- Rh3IrMo8Nb4 (Cm): r2SCAN average volume per atom 15.8 Å3/atom
- Cu2PdSc2 (I4/mmm): HSE06 theoretical band gap 0.00 eV
- InZnAu4Sr (I-4m2), (100) surface plane, 3.5 Å film: PBEsol (remark: doubtful) density of states within about 0.2 eV of the Fermi energy 0.349 states/eV per atom
- NbK2Cl6 (P-3m1), (10-10) surface plane, 11.9 Å film: LDA density of states within about 0.2 eV of the Fermi energy 1.163 states/eV per atom
- Hf2ZrC3 (C2/m), neutral C vacancy (next to 3 Hf and 3 Zr), 24-atom cell: r2SCAN density of states within about 0.4 eV of the Fermi energy 0.193 states/eV per atom
- SbSI (C2/m): DD-PBE0 theoretical largest Eg near the Fermi energy 1.948 eV, theoretical energy gap between occupied and unoccupied states 1.948 eV; vs experiment: SbSI (phase not stated): optical gap = 1.79 eV (indirect forbidden gap, powdered single crystals, Kubelka-Munk fit, diffuse reflectance)
- CuTlSe (P4/nmm), atomically thin sheet, 2 layers: rev-vdW-DF2 energy of cleavage 0.38 J/m²
- Mo3Ni2O8 (P63mc): r2SCAN+rVV10 theoretical largest Eg near the Fermi energy 1.190 eV, theoretical energy gap between occupied and unoccupied states 1.190 eV; vs experiment: band gap = 1.7 eV (polar hexagonal A2Mo3O8 (kamiokite type), single crystal, optical transmittance)
- AlCu2Ba (R-3m), (10-10) surface plane, 6.2 Å film: MACE-MPA-0 (machine-learned potential) surface energy 0.89 J/m²
- K3SeO4F (I4/mcm), H_F center, 1 in 4: r2SCAN energy of substitution 5.26 eV
- Ba2Sr2IrS6 (R32): r2SCAN crystallographic density Dx 4.918 g/cm³, mean nearest-neighbour distance 2.668 Å, unit-cell parameter a 11.62 Å, lattice parameter c 14.47 Å, average bond length from Ba to its 6 closest atoms 3.112 Å, average bond length from Sr to its 6 closest atoms 3.101 Å
- Zr4Hf3CN6 (P1), v_N× center (site 2 of 6), 28-atom cell: OFR2 density of states within about 0.4 eV of the Fermi energy 0.301 states/eV per atom
- Cd2K2STe2 (C2/m), Se_S center, 1 in 4: PBEsol energy of substitution 0.23 eV
- GaIn2Mg6 (P-62m), (10-10) surface plane, 13.9 Å film: PBEsol (remark: doubtful: the k-mesh, or the interpolation on it, may be too coarse) density of states within about 0.2 eV of the Fermi energy 0.338 states/eV per atom
- AlMn, (100) surface slab, about 8 Å thick (on the ordered crystal's own axes), with Sn for the outermost Al: LDA density of states within about 0.2 eV of the Fermi energy 0.776 states/eV per atom, near-EF spin polarization -2.27 %, largest local magnetic moment (spin contribution) 2.365 μ_B
- Al2B3As3Sb2 (Imm2), (010) surface, 5.6 Å film: PBEsol (remark: doubtful: the cells may differ in a second way, such as a distortion that only some of them made, so their differences needn't come from the stated change) work function φ 4.59 eV
- rhombohedral TiBaO3: PBEsol elastic tensor component C11 266.3 GPa, elastic tensor component C12 78.93 GPa, elastic tensor component C13 42.34 GPa, elastic tensor component C33 249.3 GPa, elastic tensor component C44 44.18 GPa
- Ta4NbC5 (I4/m): SevenNet-l3i5 (machine-learned potential) lowest zone-centre optic mode frequency (negative when imaginary) 91.34 cm-1
- Al4Ni2HfY (Amm2), v_Y× center, 32-atom cell, from the pure elements: GAM (remark: doubtful: it includes the strain energy of another functional's geometry) E_form 5.07 eV
- AgScSrSSe2 (Cmcm), (110) surface plane, 3.8 Å film: HSE06 theoretical minimum direct band gap 1.950 eV
- Sc4SiTe3 (P2/c), Se_Te center (site 1 of 3), 1 in 12: r2SCAN+SOC density of states within about 0.4 eV of the Fermi energy 0.451 states/eV per atom
- Pd3InAs (P1): PBEsol unit-cell parameter a 4.168 Å, unit-cell parameter b 5.590 Å, lattice parameter c 7.540 Å
- CdMg3Ba4 (Im-3m): r2SCAN density of states within about 0.4 eV of the Fermi energy 0.911 states/eV per atom, G_Hill 11.24 GPa, Hill-averaged Young's modulus 27.80 GPa, ω_max(Γ) of the simulation cell 157.1 cm-1, energy of mixing ΔE_mix (reference states: BaMg and BaCd, both in space group Pmma) 6.033 meV/atom, Poisson's ratio (Voigt–Reuss–Hill average) 0.236
- IrFeCaP2 (I-4m2), v_Ir× center, 25-atom cell, from the pure elements: PBEsol E_form 0.99 eV